First-principles data

Formula & Symmetry & System & Theory & Remark & Result & experimental value \\
\hline
CrIr7 & Fm-3m & substitutional Au on the Ir site (next to 12 Ir), 1/28 substitution & hybrid DFT (HSE06) & - & density of states N(E) averaged over approximately EF ± 0.4 eV 0.577 states/eV per atom; spin polarization P close to the Fermi level 17.87 %; max. atomic spin moment ms 3.089 μ_B & - \\
ordered Mg0.5Zn0.5S & P3m1 & substitutional Au on the Mg site, 1/9 substitution & DD-RSH-CAM & doubtful: the run may have ended in a false, metastable or unconverged electronic or spin state & calculated largest gap near EF 2.866 eV; calculated energy separation between the highest filled and lowest empty states 0.000 eV; max. atomic spin moment ms 0.239 μ_B & - \\
Nb2Te3 & C2/m & (100) surface, 12.4 Å film & DFT-LDA & - & electron work function 4.76 eV & - \\
ordered Zr0.625Ti0.375N & P4/mmm & - & DFT (PBEsol) & - & K0 272 GPa & - \\
RbScTe2(11-20) & P6_3/mmc & film thickness 4.3 Å & DFT (r2SCAN) & - & IP 5.03 eV & - \\
YSeF & P4/nmm & neutral Se vacancy, 24-atom cell & DFT (r2SCAN) & - & total spin magnetic moment of the cell 0.074 μ_B; max. atomic spin moment ms 0.004 μ_B & - \\
Ra4TeSH4 & Cmmm & - & DFT (r2SCAN) & doubtful & directional harmonic mean hole mass ⟨1/mh*⟩⁻¹ 2.032 m₀ & - \\
ZnIn2SeS3 & Cm & - & hybrid DFT (HSE06) & - & CBM effective mass 0.19 m₀ & - \\
In2GaV3C3Ge3 & - & atomically thin sheet & WC & doubtful: it includes the strain energy of another functional's geometry & mixing enthalpy ΔH_mix with respect to InVCGe and GaVCGe in the same 2D structure -10.58 meV/atom & - \\
Ba2Pt8As & Cm & substitutional Sr on the Ba site, 1/6 substitution & DFT (PBEsol) & - & density of states N(E) averaged over approximately EF ± 0.4 eV 0.520 states/eV per atom & - \\
CsVS2O8 & P-3 & neutral native Cs interstitial, 36 atoms per supercell, pure elements as reference & DFT (PBEsol) & - & formation energy E_f -0.45 eV & - \\
Ni3CuSn3(010) & Cm & film thickness 6.1 Å & MACE-MPA-0 (machine-learned potential) & - & surface energy σ 0.90 J m-2 & - \\
Ba2NiGe & R3m & (11-20) surface, 4.3 Å film & hybrid DFT (HSE06) & - & calculated band gap 0.00 eV & - \\
CaMg3 & P63/mmc & (10-10) surface, 11.7 Å film & hybrid DFT (HSE06) & doubtful: it includes the strain energy of another functional's geometry & surface energy σ 0.59 J m-2 & - \\
AgIn3(11-20) & P-6m2 & film thickness 4.8 Å & hybrid DFT (HSE06) & - & density of states N(E) averaged over approximately EF ± 0.2 eV 0.395 states/eV per atom & - \\
Rh2Pt(100) & I4/mmm & film thickness 8.1 Å & r²SCAN+SOC & - & electron work function 4.83 eV & - \\
ordered Mg0.2Cd0.8O & - & (001) thin film, ≈9 Å thick, Cd → Zn substitution at the outermost Cd sites & DFT (r2SCAN) & - & EA 4.75 eV & - \\
Ta2Se & P4/nmm & atomically thin sheet, 1-layer-thick film & HSE06+D3(BJ) & - & electron work function 3.59 eV & - \\
platinum & - & - & DFT (PBEsol) & - & volume 15.0 Å^3/atom & volume = 15.09 Å³/atom (diffraction) \\
Ag2SiTe3 & Cc & (010) surface, 13.3 Å film & r²SCAN+D3(BJ)-ATM & - & EA 4.53 eV & - \\
TiPtS3Te & P3m1 & substitutional As on the S site (site 3 of 3), doped with 8.33% arsenic & r²SCAN+D3(BJ) & - & density of states N(E) averaged over approximately EF ± 0.4 eV 0.454 states/eV per atom & - \\
YBiO2Se & Cmcm & - & SevenNet-l3i5 (machine-learned potential) & - & Voigt–Reuss–Hill shear modulus 20.51 GPa; modulus of elasticity (Hill average) 56.54 GPa; maximum zone-centre phonon frequency ω_max of the modelled cell 515.1 cm⁻¹; excess enthalpy over a mechanical mixture of I4/mmm Bi2O2Se and I4/mmm Y2O2Se 11.99 meV/atom; isotropic Poisson ratio (VRH) 0.379; vL (polycrystal) 3.809 km s⁻¹ & - \\
ordered Ba0.5Sr0.5Zn & P4/mmm & neutral O at an interstitial site, 32 atoms per supercell, pure elements as reference & SOGGA11 & doubtful: it includes the strain energy of another functional's geometry & formation energy E_f -3.05 eV & - \\
PbCdSeTe & P1 & substitutional Sn on the Pb site (next to 3 Se), 1/9 substitution & rVV10 & - & calculated largest gap near EF 0.272 eV; calculated energy separation between the highest filled and lowest empty states 0.272 eV & - \\